Simulation summary

1. TiPtSi in F-43m, on the lattice of HfPtSi: GW (G₀W₀@PBE) calculated electronic band gap 1.18 eV
2. cubic aluminum antimonide, +3% uniaxial strain along [001], other dimensions held: GW (G₀W₀@PBE) calculated electronic band gap 1.62 eV [experiment: unstrained AlSb (sphalerite, F-43m): band gap 1.58 eV (300 K, indirect)]
3. B2 potassium chloride: GGA-PBEsol calculated electronic band gap 4.95 eV [experiment: KCl (Fm-3m): band gap 8.7 eV]
4. antifluorite potassium sulphide: GW (G₀W₀@PBEsol) calculated electronic band gap 4.05 eV
5. villiaumite (sodium fluoride): B3LYP calculated electronic band gap 8.69 eV [experiment: optical gap 10.6 eV (lowest absorption peak)]
6. Rb2SiF6 in Fm-3m: GGA-PBEsol calculated electronic band gap 7.27 eV
7. AlBN2 in P-4m2, +4.5% shear strain between [001] and [100]: LDA calculated electronic band gap 2.49 eV
8. 4H-germanium, started as P63/mmc: GGA-PBEsol calculated electronic band gap 0.00 eV
9. Zn4Se3O in P-43m: GLLB-SC calculated electronic band gap 1.12 eV
10. ScGaPAs in R3m: r2SCAN+rVV10 calculated electronic band gap 0.99 eV
11. NiSi3P4 in I-42m, +2% biaxial strain in the (001) plane: rSCAN calculated electronic band gap 0.33 eV
12. antifluorite lithium sulfide in Fm-3m, +3% biaxial strain in the (110) plane, other dimensions held: LDA calculated electronic band gap 3.10 eV
13. ScY2AlN4 in Cmmm, on the lattice of ScIn2AlN4: LDA calculated electronic band gap 0.00 eV
14. InAl2PAs2 in I-4m2, +1.5% biaxial strain in the (001) plane, other dimensions held: B3LYP calculated electronic band gap 2.31 eV
15. fluorite-type SrCl2 in Fm-3m, -1.5% uniaxial strain along [111]: GW (G₀W₀@PBE) calculated electronic band gap 7.68 eV [experiment: unstrained SrCl2 (Fm-3m): band gap 7.5 eV]
16. AgRhO2 in R-3m, on the lattice of NaRhO2: GGA-PBEsol calculated electronic band gap 0.19 eV
17. wurtzite zinc oxide in P63mc, -2.25% biaxial strain in the (0001) plane: GGA-PBEsol calculated electronic band gap 0.68 eV [experiment: unstrained ZnO (hexagonal, P63mc): band gap 3.3 eV]
18. SrMg2Sb2 in P-3m1: HSE06@PBE calculated electronic band gap 1.47 eV
19. lead selenide in Fm-3m, on the lattice of BaSe: GGA-PBE calculated electronic band gap 0.75 eV [experiment: unstrained PbSe (phase not stated): band gap 0.26 eV (298 K, direct, at L, optical absorption)]
20. HfAlCN in P3m1: r2SCAN+D3(BJ)-ATM calculated electronic band gap 0.36 eV
21. rock salt rubidium chloride, at 1 GPa: GGA-PBEsol calculated electronic band gap 5.06 eV [experiment: RbCl (NaCl type, Fm-3m) at ambient pressure: band gap 8.2 eV]
22. BeTiSi in P63/mmc: GGA-PBEsol calculated electronic band gap 0.00 eV
23. zinc-blende SiGe in F-43m, -1.6% biaxial strain in the (001) plane: GW (G₀W₀@PBE) calculated electronic band gap 0.85 eV [experiment: Si0.5Ge0.5 (alloy, amorphous): optical gap 1.45 eV (film, hydrogenated a-Si,Ge:H, about 50 at.% Ge, glow discharge, Tauc plot)]
24. zinc silicon nitride in P3m1, at 1.5 GPa: SCAN calculated electronic band gap 1.18 eV
25. InAlN2 in R-3m, +3.38% shear strain between [1-100] and [0001]: LDA (VWN) calculated electronic band gap 1.65 eV [experiment: Al0.5In0.5N (alloy, wurtzite, P63mc): optical gap 2.56 eV (film, sputtered on sapphire, degenerate n-type 10^20-10^21 cm-3, Burstein-Moss shifted)]
26. half-Heusler TiNiGe in F-43m: r2SCAN+rVV10 calculated electronic band gap 0.72 eV
27. Cd2STe in P-4m2, +0.75% biaxial strain in the (001) plane: HSE06@PBE calculated electronic band gap 1.26 eV
28. tetragonal calcium carbide, +1% uniaxial strain along [110]: GGA-PBEsol calculated electronic band gap 1.09 eV
29. ScGaN2 in P3m1: GGA-PBE calculated electronic band gap 2.22 eV
30. B1 strontium selenide, +1.5% uniaxial strain along [001], other dimensions held: GW (G₀W₀@PBEsol) calculated electronic band gap 3.46 eV [experiment: unstrained SrSe (NaCl type, Fm-3m): band gap 3.81 eV (single crystal, 2 K, indirect, X conduction band to Gamma valence band)]
31. RbO3Cl in R3m, on the lattice of RbO3Br: GW (G₀W₀@PBE) calculated electronic band gap 8.80 eV
32. beta′-AuZn, at 10 GPa: GGA-PBEsol calculated electronic band gap 0.00 eV [experiment: AuZn (CsCl type, Pm-3m) at ambient pressure: band gap 0 eV (a metal, no gap)]